r²SCAN gives CoAu7As16 in P1 a magnetic moment of 0.0 Bohr magnetons per atom.
r²SCAN predicts that Hg10Zn6BeTcO18 in P1 has a crystal density of 8.16 g/cc, an E_hull (compound itself excluded from the hull) of 218 meV atom⁻¹ and an atomisation energy per atom of 2.94 eV per atom.
r²SCAN predicts that Hf3Nb2VGe3 in P63/mcm (no spin) has a heat of formation of -0.4 eV per atom.
HSE predicts that Ga4Li2Mg5Te12 in I-4 has a calculated electronic band gap of 2.4 eV.
an estimate of Ce³⁺'s light (r²SCAN+U ΔSCF and a learned potential's force constants) predicts that ordered Ba0.5Sr0.5O2 in C2/m has a predicted Stokes shift ΔS of the Ce³⁺ activator of 0.37 eV and an estimated FWHM of each of the two Ce³⁺ emission bands at 300 K of 245 meV.
HSE06+D3 predicts that ordered MgTe0.2Se0.8 in R3m has a calculated electronic band gap of 1.9 eV.
r²SCAN+rVV10 predicts that BeCdS2 in Pca21 has a crystal density of 4.08 g/cc, an E_hull (compound itself excluded from the hull) of 28 meV atom⁻¹ and an atomisation energy per atom of 3.83 eV per atom.
r²SCAN+rVV10 gives Ag2HgS3SnTe in Cm a V/N of 26 A^3/atom.
r²SCAN predicts that Ag2Ba3Nd2O5Te2 in Cmc21 has a compression modulus of 64 GPa.
a search for hops corrected in HSE06 (with a learned potential, which alone relaxed some or all structures) predicts that O3PtZn in R-3 (ion: O, by: vacancy, directions: 1) (remark: here with no correction for the supercell's size) has a HSE06 hybrid-functional diffusion barrier of oxygen vacancies along the easiest route of 1.58 eV.
r²SCAN+rVV10, without spin-orbit coupling, at 300 K gives lithium selenogallate in I-42d an electron density-of-states effective mass of 0.28 m_0 and a m*_DOS,h of 0.73 m_0.
r²SCAN gives the (001) face of Er2Mg2Ru in I4/mmm (alternate slab termination) a work function φ of 3.2 eV.
HSE gives Zn3Ga4Al3Ge3N13 in P63 a calculated lowest direct bandgap of 3.05 eV and a calculated band gap with SOC of 3.05 eV.
r²SCAN+rVV10 gives Mg5TeSe2S2 in I-4m2 a heat of formation of -1.4 eV per atom.
r²SCAN+rVV10 predicts that Ni2Sr2Zn in P-3m1 has a crystal density of 4.56 g/cc, an E_hull (compound itself excluded from the hull) of -18 meV atom⁻¹, an atomisation energy per atom of 3.21 eV per atom and a D(EF) of 0.80 per eV per atom.
r²SCAN+D4 gives CdI2-type hafnium(IV) sulfide a crystal density of 5.89 g/cc and an E_hull (compound itself excluded from the hull) of -90 meV atom⁻¹. Experimentally, it has a density of 6.03 g/cm³ (hexagonal, theoretical density).
r²SCAN gives ordered Cd0.4Zn0.6Se0.6S0.4 in P21 a magnetic moment of 0.0 Bohr magnetons per atom.
an estimate of Ce³⁺'s light (r²SCAN+U ΔSCF and a learned potential's force constants) predicts that Lu3O6Y in Ia-3 has a predicted Stokes shift ΔS of the Ce³⁺ activator of 0.41 eV and an estimated FWHM of each of the two Ce³⁺ emission bands at 300 K of 277 meV.
a learned potential, on a structure that the potential relaxed and DFT didn't predicts that AsGeLi in R-3m has a volume of the MLFF-optimized structure without DFT optimization of 18.62 A^3/atom, a ΔEf with both energy and relaxation from an ML potential instead of DFT of -0.288 eV per atom and a machine-learned force field energy above the hull of competing phases (MLFF-optimised geometry, not optimised by DFT) of 108 meV atom⁻¹.
RPA on RPBE's orbitals, for r²SCAN's lowest face gives Ag2Al7Y3 in R-3m a RPA surface energy of 1.37 J m-2.
LDA against the same mixture relaxed again gives Co2GeHf in Fm-3m (compare: mixture) a ΔE_LDA vs. competing-phase mixture of 78 meV atom⁻¹.
HSE gives Cs2CaHgF6 in R3 a calculated lowest direct bandgap of 5.30 eV and a calculated band gap with SOC of 5.12 eV.
r²SCAN gives HfV11O18 in P1 a V/N of 10 A^3/atom.
r²SCAN+rVV10 predicts that the (010) face of HfSr2Te4 in Pbam has a γ_surf of 0.5 J m-2.
the study of doping limits (r²SCAN, against HSE06's band edges) predicts that BaCuS3Sc in Cmcm has an EF − EV at the p-type doping limit of -0.56 eV and an n-type doping limit below the CBM of 0.21 eV.
r²SCAN predicts that Co3Si in Cmcm has a compression modulus of 227 GPa.
r²SCAN+rVV10 gives Hg11Te12 in P-42m a mean surface energy of the equilibrium morphology of 0.23 J m-2, a flatness of the equilibrium crystal habit of 1.31, a Wulff shape elongation of 1, an equilibrium crystal shape (ECS) sphericity Ψ of 0.93 and an E_form (5 nm NP) of -0.042 eV per atom.
r²SCAN+rVV10 predicts that Co2O6Ru in R-3 has a G of 48 GPa and an elastic modulus (E) of 120 GPa.
HSE06+D3 predicts that BeCu2SiTe4 in I-42m has a heat of formation of -0.2 eV per atom.
HSE gives strontium monoaluminate in Pnma a calculated electronic band gap of 6.2 eV. Experiment gives SrAl2O4 (P21) a band gap of 6.5 eV.
r²SCAN gives AsCaSc2SiY in P4/nmm a V/N of 23 A^3/atom.
r²SCAN gives AgBi11Ta4O28 in P1 a V/N of 15 A^3/atom.